formula & symmetry & case & functional & remark & result & lab value \\
\hline
NdGd2AlO6 & Cmc21 & - & PBE+U & - & average volume per atom 14.3 Å3/atom & - \\
ordered PtGe$_{0.5}$Si$_{0.5}$ & Cm & - & DFT (LDA) & - & average volume per atom 15.3 Å3/atom & - \\
TiCo2 & Fd-3m & on the lattice of ZrCo2 & DFT-PBEsol & - & N(E) within ~0.2 eV of E$_{F}$ 1.399 states/eV per atom; spin polarisation near the Fermi level -39.54 %; largest single-site spin moment (m$_{max}$) 0.948 μ_B & - \\
molybdenum phosphide Mo$_{3}$P & I-42m & - & DFT-PBE & - & N(E) within ~0.4 eV of E$_{F}$ 0.702 states/eV per atom & - \\
ordered MgS$_{0.5}$Se$_{0.5}$ & R-3m & -1.2% (11-20) biaxial strain & DFT-PBEsol & - & c 18.20 angstrom; mass per unit volume 3.588 g cm⁻³; mean NN distance 2.608 angstrom; shortest center-to-vertex distance in the Mg coordination polyhedron 2.589 angstrom; longest Mg–neighbour distance in the first coordination sphere 2.686 angstrom; lattice strain perpendicular to the (11-20) planes 0.712 % & - \\
magnesium cadmium oxide Mg$_{5}$CdO$_{6}$ & Cmmm & 5 GPa & DFT-PBEsol & - & harmonic average of the effective mass of holes over crystal directions 0.623 m_e & - \\
molybdenum oxide MoO$_{3}$ & - & two-dimensional (2D) nanosheet, in-plane ε$_{xx}$ = ε$_{yy}$ = +2.25% & GLLB-SC & - & effective mass of electrons 0.91 m_e & - \\
CoNiSi4 & P4/nmm & - & DFT-PBE & - & average volume per atom 13.0 Å3/atom & - \\
lutetium tantalum niobium oxide Lu$_{2}$TaNbO$_{8}$ & P2 & - & MACE-MPA-0 (machine-learned potential) & - & softest optical mode frequency at q = 0 (negative if unstable) 83.58 1/cm & - \\
sodium lithium copper selenide NaLiCu$_{2}$Se$_{2}$ & P4mm & uniaxial strain ∥ [001]: -3% & MACE-MPA-0 (machine-learned potential) & - & softest optical mode frequency at q = 0 (negative if unstable) 63.32 1/cm & - \\
Zr3HfO8 & P-4m2 & +1% biaxial strain in the (001) plane & DFT-PBE & doubtful & harmonic average of the effective mass of holes over crystal directions 1.481 m_e & - \\
BiC$_{2}$GaTi$_{4}$ & P-6m2 & uniaxial strain ∥ [0001]: +1.5% & DFT-PBE & - & mean lateral strain ε$_{lat}$ -0.231 % & - \\
zirconium oxide ZrO$_{2}$ & P4$_{2}$/nmc & 5 GPa & DFT-PBE & without LO-TO splitting & highest Γ-point phonon frequency 642 1/cm & ZrO2 (tetragonal, P42/nmc) at ambient pressure: highest zone-centre phonon = 648 cm⁻¹ (powder, Raman spectroscopy) \\
h-Al$_{2}$Ti & - & uniaxial strain ∥ [010]: +2% & DFT-PBE & - & N(E) within ~0.2 eV of E$_{F}$ 0.449 states/eV per atom; ΔE vs. the undeformed cell 3.393 meV atom⁻¹; stress along the uniaxial loading direction (positive for tension) 3.532 GPa & - \\
tantalum tungsten molybdenum selenide Ta$_{2}$WMoSe$_{8}$ & Pmm2 & +3.6% (010) biaxial strain & PBE+D3(BJ) & - & ΔE vs. the undeformed cell 30.11 meV atom⁻¹; average in-plane stress (tensile positive) 6.417 GPa & - \\
AsO$_{4}$P & Pnma & -2.4% (001) biaxial strain & r2SCAN+rVV10 & - & average volume per atom 12.2 Å3/atom & unstrained AsO4P (Pnma): volume = 12.71 Å³/atom (diffraction) \\
barium tin oxide Ba$_{3}$Sn$_{2}$O$_{7}$ & I4/mmm & - & DFT (r2SCAN) & - & softest optical mode frequency at q = 0 (negative if unstable) 73.47 1/cm & - \\
MgCl2 & P42/mnm & -1% biaxial strain in the (001) plane & PBEsol+D3 & - & average volume per atom 20.8 Å3/atom & unstrained MgCl2 (P-3m1): volume = 22.68 Å³/atom (diffraction) \\
copper gallium sulfide CuGaS$_{2}$ & Amm2 & - & DFT (r2SCAN) & - & energy relative to the ordered I-42d structure 99.55 meV atom⁻¹ & - \\
WMo5N6 & C2/m & - & PET-MAD-S 1.6 (machine-learned potential) & - & average volume per atom 10.0 Å3/atom & - \\
Si4C3Ge & P3m1 & - & DFT (LDA) & - & N(E) within ~0.2 eV of E$_{F}$ 0.209 states/eV per atom & - \\
Pb4S2TeSe & Pm & - & hybrid DFT (HSE06) & - & calculated minimum direct band gap 1.062 eV & - \\
GeN$_{4}$Si$_{2}$ & Pm & - & GFN1-xTB (tight binding) & - & harmonic average of the effective mass of holes over crystal directions 1.985 m_e & - \\
WO3 & P4/nmm & -0.5% biaxial strain in the (100) plane & MACE-MPA-0 (machine-learned potential) & - & ΔE vs. the undeformed cell 0.549 meV atom⁻¹; average in-plane stress (tensile positive) -1.231 GPa & - \\